crystal & symmetry & case & method & remark & result & lab value \\
\hline
trigonal ZnO (zinc(II) oxide) & P3m1, no. 156 & uniaxial strain ε = -2.4% along [11$\bar{2}$0] & LDA & - & orientationally averaged effective hole mass (harmonic average) 0.453 m₀ & unstrained ZnO (wurtzite, P63mc): hole mass = 0.59 m_e (single value) \\
rhombohedral intermetallic BaLi$_2$Ga & R$\bar{3}$m, no. 166 & constrained to the BaCu$_2$Ga lattice & r²SCAN & - & DOS within ~0.2 eV of E$_F$ 0.534 states/eV per atom; ⟨v$_F$⟩ 4.537 10⁵ m/s & - \\
GaAl4P4As & I-4 & - & r²SCAN & - & polycrystalline shear wave velocity 4.159 km/s; Debye temperature from elastic constants 499.3 K & - \\
monoclinic ordered ZrS$_{1.25}$Te$_{0.75}$ & Pm, no. 6 & - & rev-vdW-DF2 & - & DOS within ~0.4 eV of E$_F$ 0.206 states/eV per atom & - \\
hexagonal SnSe (tin(II) selenide) & P6$_3$/mmc, no. 194 & constrained to the SnS lattice & r2SCAN-L & - & computed energy gap 0.00 eV & unstrained SnSe (orthorhombic GeS type, Pnma): band gap = 0.9 eV \\
cubic sodium cadmium fluoride NaCdF$_3$ & Pm$\bar{3}$m, no. 221 & - & GW (G0W0 from r2SCAN) & - & computed direct gap E$_g$,dir 7.959 eV; median energy of optical transitions 15.69 eV & - \\
cubic tungsten germanide W$_3$Ge & Pm$\bar{3}$n, no. 223 & - & HSE06 & - & volume per atom 15.2 Å3/atom & - \\
tetragonal intermetallic BaSc$_4$Ga$_5$ & P4/mmm, no. 123 & - & BEEF-vdW & - & volume per atom 21.4 Å3/atom & - \\
trigonal Cd$_3$Zn$_3$S$_2$Se$_4$ & P3m1, no. 156 & - & PBEsol & - & orientationally averaged effective hole mass (harmonic average) 0.332 m₀; Hill-averaged shear modulus G$_H$ 20.45 GPa; Hill-averaged Young's modulus 55.13 GPa; elastic stiffness c11 87.67 GPa; elastic stiffness c12 47.51 GPa & - \\
orthorhombic barium titanium ruthenium oxide Ba$_4$TiRuO$_8$ & Cmmm, no. 65 & uniaxial strain ε = -1.5% along [010] & HSE06 & - & net magnetization 0.14 μ_B/atom & - \\
orthorhombic intermetallic La$_4$RuNi$_3$ & Pmm2, no. 25 & - & r²SCAN & doubtful: it relaxed to a cell whose proportions differ from the given one's by over 8% & volume per atom 22.9 Å3/atom & - \\
monoclinic intermetallic Co$_3$Pt$_2$Cu & C2/m, no. 12 & -2.25% biaxial strain parallel to (001) & PBEsol & - & net magnetization 0.95 μ_B/atom & - \\
tetragonal intermetallic CaPdSn$_6$ & P4/mmm, no. 123 & - & PET-OMAD-S (machine-learned potential) & without LO-TO splitting & highest optical phonon frequency at Γ 148 cm-1 & - \\
rhombohedral BaSrSbCl & R3m, no. 160 & - & TASK & - & CBM effective mass 0.47 m₀ & - \\
zinc-blende CdS & F-43m & +3% uniaxial strain along [110], other dimensions held & mBJ & - & orientationally averaged effective hole mass (harmonic average) 0.575 m₀ & unstrained CdS (phase not stated): hole mass = 0.8 m_e (weighted average) \\
trigonal intermetallic Nb$_3$Al$_2$Mo$_4$ & P$\bar{3}$m1, no. 164 & under uniaxial strain of -4.5% in the [1$\bar{1}$00] direction, other dimensions fixed & TASK & - & DOS within ~0.2 eV of E$_F$ 0.547 states/eV per atom & - \\